1. AlGa2N3 [Cm]: GGA-PBEsol volume 11.1 Å³ per atom
2. Na₃SbAs₂I₂ [Fmm2, no. 42]: GGA-PBEsol lattice constant a 10.20 Å, lattice constant c 7.226 Å, density 4.162 g/cm³, mean distance to the nearest neighbour 2.880 Å
3. SnWTe₄ [P3m1, no. 156]: LDA (remark: doubtful: it includes the strain energy of another functional's geometry) energy of formation 0.13 eV per atom
4. SiGe₇ [P3m1, no. 156], -1.5% uniaxial strain along [0001]: GGA-PBEsol volume 22.3 Å³ per atom
5. SnPtSe2S2, sheet, +3% biaxial strain in its plane: MACE-MPA-0+D3(BJ) (machine-learned potential) (remark: without LO-TO splitting) top optical phonon 302 cm⁻¹
6. PbSiC₂ [R3m, no. 160]: BLYP (remark: without LO-TO splitting) top optical phonon 768 cm⁻¹
7. HfMn₂ [P6₃/mmc, no. 194], +1% biaxial strain in the (11-20) plane: LAK density of states within about 0.4 eV of the Fermi level 1.091 states/eV per atom
8. HfTiN₂ [P4/mmm, no. 123], +2% biaxial strain in the (001) plane, other dimensions held: PET-OMAD-S (machine-learned potential) lowest optical phonon at the zone centre (negative if imaginary) 191.3 cm⁻¹
9. Fe₄SeTe₃ [P4mm, no. 99], -3% uniaxial strain along [100]: LDA net moment 1.11 μB per atom
10. Mg4PbP2As2 [P4/mmm]: MACE-MPA-0 (machine-learned potential) (remark: without LO-TO splitting) top optical phonon 410 cm⁻¹
11. ZrSnSe₄, nanosheet, +1.5% biaxial strain in its plane: r²SCAN electron affinity 6.23 eV
12. HfZrTi₂Ir₄Si₄ [Pm, no. 6]: r2SCAN+SOC density of states within about 0.4 eV of the Fermi level 0.565 states/eV per atom
13. Hf₂ZrNbO₈ [Pmm2, no. 25]: GGA-PBEsol energy of formation -3.31 eV per atom
14. TiMoS₄ [P-6m2, no. 187], +1.5% shear strain between [11-20] and [1-100]: r2SCAN+D3(BJ) (remark: doubtful) density of states within about 0.2 eV of the Fermi level 0.144 states/eV per atom
15. ScInGaN₃ [C2/m, no. 12]: GGA-PBE energy of formation -0.45 eV per atom
16. GeSi₃O₈ [C2, no. 5]: GGA-PBEsol volume 14.8 Å³ per atom
17. InLiO [P4/mmm], at 2.5 GPa: LDA calculated band gap 0.00 eV
18. SnSiGe₂ [Pmm2, no. 25], at 1 GPa: PET-MAD-S 1.6 (machine-learned potential) (remark: without LO-TO splitting) top optical phonon 366 cm⁻¹
19. Ag [Fm-3m]: GGA-PBE bulk modulus 92 GPa [expt.: bulk modulus = 103.6 GPa (single crystal, from (C11+2C12)/3, ultrasonic)]
20. AlVS₄ [Cmmm, no. 65]: GGA-PBEsol energy of formation -0.75 eV per atom
21. ZrMoN₂ [R-3m, no. 166]: PET-OMAD-S (machine-learned potential) elastic constant C44 201.5 GPa, Poisson's ratio (Hill average) 0.365, longitudinal speed of sound in a polycrystal 6.865 km/s, transverse speed of sound in a polycrystal 3.162 km/s, elastic Debye temperature 481.1 K
22. Al2Ru [Fm-3m]: MACE-MPA-0 (machine-learned potential) longitudinal speed of sound in a polycrystal 5.727 km/s, transverse speed of sound in a polycrystal 2.501 km/s, elastic Debye temperature 327.7 K [expt.: Al2Ru (orthorhombic TiSi2 type, Fddd): Debye temperature = 520 K (ceramic, from elastic constants, ultrasonic pulse echo)]
23. orthorhombic Cu2GeSe3 [Imm2]: r²SCAN density of states within about 0.2 eV of the Fermi level 0.128 states/eV per atom
24. CrSe [P6₃/mmc, no. 194]: WC (remark: not the ground state) density of states within about 0.2 eV of the Fermi level 0.725 states/eV per atom, mean Fermi velocity 3.358 10⁵ m/s, spin polarisation near the Fermi level 44.12 %, largest spin moment on one atom 2.904 μB [expt.: ordered moment = 2.9 μB (powder, for Cr, in the basal plane, neutron diffraction)]
25. Sc₃Y₂N₅ [I4/mmm, no. 139]: PET-OMAD-S (machine-learned potential) shear modulus (Hill average) 140.5 GPa, Young's modulus (Hill average) 334.3 GPa, elastic constant C11 364.2 GPa, elastic constant C12 91.81 GPa, elastic constant C13 82.73 GPa, elastic constant C33 372.7 GPa
26. GeSi₃ [P3m1, no. 156], -1% biaxial strain in the (10-10) plane: LDA lowest optical phonon at the zone centre (negative if imaginary) 80.30 cm⁻¹
27. Mg₂CdSnO₄ [Pm, no. 6]: rev-vdW-DF2 calculated band gap 0.56 eV
28. CuGe₃SSe₃ [R3m, no. 160]: r²SCAN density of states within about 0.2 eV of the Fermi level 0.432 states/eV per atom
29. CuNb [Cmcm, no. 63]: GGA-PBEsol volume 14.5 Å³ per atom
30. ZnSe [P6₃/mmc, no. 194]: LDA (VWN) (remark: doubtful) density of states within about 0.2 eV of the Fermi level 0.115 states/eV per atom
31. IrMoO₅ [Amm2, no. 38], -1.5% biaxial strain in the (001) plane: GGA-PBE calculated band gap 0.00 eV
32. YAl₂ [Fd-3m, no. 227]: LAK density of states within about 0.2 eV of the Fermi level 0.514 states/eV per atom